Simulation summary

r²SCAN gives Zn4Be13S16 in C2 a formation enthalpy of -1.10 eV atom⁻¹.
PBEsol gives cubic Mg$_3$Rh$_4$Al in Im$\bar{3}$m, no. 229 a net magnetic moment μ of 0.00 μ_B/atom.
r²SCAN gives CeGeO4 in I41/a (temperature: 300) a lattice contribution to the thermal conductivity at 300 K, maximized over direction (Boltzmann equation, r2SCAN functional) of 7.53 W/(m·K), a Tr(κ$_L$)/3 of the isotopically pure material at 300 K (BTE, r2SCAN functional) of 7.10 W/(m·K), a four-phonon contribution to the total scattering rate of heat-carrying phonons at 300 K (BTE, r2SCAN) of 3.1 %, a phonon mean free path at 50% cumulative lattice thermal conductivity at 300 K (BTE, r2SCAN) of 31.5 nm, a r2SCAN-BTE κ$_l$ ∥ a at 300 K of 7.53 W/(m·K) and a b-axis lattice thermal conductivity at 300 K from the Boltzmann transport equation with r2SCAN of 7.53 W/(m·K).
HSE06 predicts that zinc blende cadmium(II) sulfide has a mean atomic volume of 25.5 Å^3/atom. Experiment gives CdS (F-43m) a volume of 24.81 Å³/atom (diffraction).
r²SCAN gives orthorhombic Re$_3$CoOs in Cmcm, no. 63 a ρ$_{calc}$ of 19.49 g/cm³, a cohesive energy of the solid of 7.10 eV atom⁻¹ and a DOS at E$_F$ of 0.52 per eV per atom.
r²SCAN predicts that L12 MgAg3 in Pm-3m has a mean atomic volume of 17.4 Å^3/atom. When it is measured, the volume is 17.34 Å³/atom (diffraction).
r²SCAN predicts that rhombohedral Ga$_4$Al$_5$ in R$\bar{3}$m, no. 166 has a calculated E$_{gap}$ of 0.00 eV.
a learned potential, at 300 K with vibrations, on a structure that the potential relaxed and DFT didn't predicts that Re2Os2Al3 in I4/mmm has a volume at 300 K from a machine-learned potential including vibrational effects of 14.00 Å^3/atom.
r²SCAN gives monoclinic Ca$_2$OBr$_2$(101) surface in P2$_1$/m, no. 11 a specific surface energy of 0.22 J/m2.
strained cells' levels (r²SCAN, without spin-orbit coupling) gives tetragonal MgSb$_2$ in I4$_1$22, no. 98 (temperature: 900, bands: hse06, carriers: electrons, doping: 19) an electron DP constant of 2.0 eV.
r²SCAN predicts that D1a WNi$_4$ has a bulk modulus of 263 GPa.
r²SCAN's bands fitted to HSE06's (with spin-orbit coupling) gives monoclinic ordered HgAs$_{1.5}$P$_{0.5}$ in P2$_1$, no. 4 (temperature: 600, bands: hse06, carriers: holes, doping: 19) a band gap used in the calculation (HSE06 with spin-orbit coupling) of 1.07 eV.